Computed values

Calculations on a BaSrPI(11-20) slab [R3m] (6.9 Å film) with LDA yield a calculated minimum direct energy gap of 0.659 eV. With PBE, we obtain for a HfCoSi(110) slab [F-43m] (10.2 Å film) an E_vac − EF of 3.92 eV. With PBE, we obtain for a CuPt-ordered Ga0.5Al0.5As(11-20) slab [R3m] (10.2 Å film) an avg. NN distance rNN of 2.472 Å, a vertical distance between the film's topmost and bottommost nuclei of 8.619 Å and a closest atom–atom distance of 2.445 Å. When bulk GaP (zincblende, F-43m) is measured, the band gap is 2.3 eV (300 K). With HSE06@PBE, we obtain for a zinc-blende gallium monophosphide(110) slab [F-43m] (15.6 Å film) a calculated E_gap of 1.87 eV. Calculations on BiSb3Se3Te3 [Cm] with LDA yield a calculated widest band gap in the vicinity of the Fermi level of 0.220 eV and a calculated HOMO-LUMO gap of 0.220 eV. With LDA, we obtain for LiFeSSe [P3m1] a c44 of -11.02 GPa. Calculations on a substitutional Hf impurity at the Ti site (Hf_{Ti}) in TiTaMo2 [Fm-3m] (1 in 8) with LDA yield a near-Fermi-level density of states (DOS, window half-width ≈ 0.4 eV) of 1.071 states/eV per atom. With SCAN, we obtain for a 2D sheet of Bi2Sb2S3Te2Se [Cm] (1 layer) (remark: doubtful) a VBM depth below vacuum of 5.23 eV. Calculations on ZrPtSi2 [Pmc21] with revPBE (remark: doubtful: it includes the strain energy of another functional's geometry) yield a formation enthalpy of -0.55 eV atom⁻¹. Measurements on BN (P-6m2) find an optical gap of 6.04 eV (deep-UV cryogenic micro-photoluminescence of the exciton). With rSCAN, we obtain for BN [P-6m2] a calculated widest band gap in the vicinity of the Fermi level of 4.854 eV and a calculated HOMO-LUMO gap of 4.854 eV. Calculations on a sheet of InSe [R3m] (1 layer) with PBEsol+D3(BJ) (remark: doubtful: it includes the strain energy of another functional's geometry) yield a formation enthalpy of -0.32 eV atom⁻¹. Calculations on ordered GaP0.8Sb0.2 [I-4m2] with PBEsol yield a harmonic mean of the directional hole effective masses of 0.175 m0, a G_VRH of 46.67 GPa, a Hill Young's modulus EH of 116.2 GPa, a c11 of 148.3 GPa and a c12 of 26.10 GPa. With PBE0@PBE, we obtain for a neutral O-site vacancy (V_{O}) (site 2 of 4) in gallium orthoniobate (GaNbO4) [Pmc21] (24-atom cell) (remark: doubtful) a calculated widest band gap in the vicinity of the Fermi level of 2.474 eV. Calculations on ordered SnS1.5Se0.5 [Pm] with PBE+D3(BJ) (remark: doubtful) yield a me* of 0.35 m0. With r2SCAN, we obtain for P substituting for O (next to 1 Ti) in HfTiO4 [P21/m] (1 in 32) (remark: doubtful: it includes the strain energy of another functional's geometry) a substitution energy E_sub of 6.93 eV. Calculations on SnSi4GeC6 [Cm] with PBEsol yield a mean atomic volume of 11.5 Å³ per atom.